Simulation summary

| compound | space group | system | lab value | theory | remark | result |
|---|---|---|---|---|---|---|
| ruthenium niobium oxide RuNbO4 | Cmmm | - | - | PBE | doubtful: it includes the strain energy of another functional's geometry | enthalpy of formation -1.86 eV/atom |
| Hf3S4Se2 | - | free-standing 2D crystal | - | PBE | - | electron affinity 5.02 eV |
| TiTaRuCu | F-43m | at 4 GPa | - | MACE-MPA-0 (machine-learned potential) | - | lowest zone-centre optic mode frequency (negative when imaginary) 110.8 cm-1 |
| HgGa2S4 | Ama2 | +2.4% biaxial strain in the (001) plane, other dimensions held | - | r2SCAN | - | average nearest-neighbor distance ⟨dNN⟩ 2.321 Å; shortest center-to-vertex distance in the S coordination polyhedron 2.228 Å; largest S–ligand distance in the first coordination shell 2.588 Å |
| Zn4TeSe3 | P-43m | - | - | PET-OMAD-S (machine-learned potential) | - | VRH shear modulus G 26.69 GPa; aggregate Young's modulus Y (VRH) 69.46 GPa; elastic stiffness constant C11 80.38 GPa; elastic stiffness constant C12 47.28 GPa; elastic stiffness constant C44 36.76 GPa; polycrystalline Poisson's ratio ν (Hill average) 0.301 |
| barium zirconium titanium oxide Ba2ZrTiO6 | P4/mmm | - | - | SevenNet-l3i5 (machine-learned potential) | - | lowest zone-centre optic mode frequency (negative when imaginary) -303.3 cm-1 |
| zinc-blende BP | F-43m | -3% axial strain in the [110] direction | unstrained BP (F-43m): volume 11.77 Å³/atom (diffraction) | PBE+D3(BJ) | - | V/N 11.4 A^3/atom |
| HfO2 | P42/nmc | - | - | PBE | doubtful: it includes the strain energy of another functional's geometry | energy relative to the Pca21 phase 22.24 meV/atom |
| cadmium zinc selenide CdZnSe2 | P3m1 | at 6 GPa | - | PBE+D3+SOC | - | average electron effective mass 0.11 m_0 |
| titanium vanadium oxide Ti3VO8 | Cm | (001) biaxial strain, ε = -1% | - | PET-OMat-S (machine-learned potential) | - | V/N 12.1 A^3/atom |
| wurtzite ZnO | - | - | hole mass 0.59 m_e (overall value), shear modulus 45.6 GPa (ceramic, pore-free), Young's modulus 123 GPa (298 K, isotropic average from single-crystal elastic constants), C11 207 GPa (hexagonal, single crystal, 293 K, ultrasonic), C12 117.7 GPa (hexagonal) | PBEsol | - | harmonic average of the effective mass of holes over crystal directions 0.389 m_0; VRH shear modulus G 40.72 GPa; aggregate Young's modulus Y (VRH) 111.8 GPa; elastic stiffness constant C11 204.7 GPa; elastic stiffness constant C12 124.4 GPa |
| manganese iron oxide Mn2FeO3 | P-3m1 | - | - | r2SCAN | - | density of states N(E) averaged over approximately EF ± 0.4 eV 0.303 states/eV per atom; largest atomic spin magnetic moment 4.166 μB |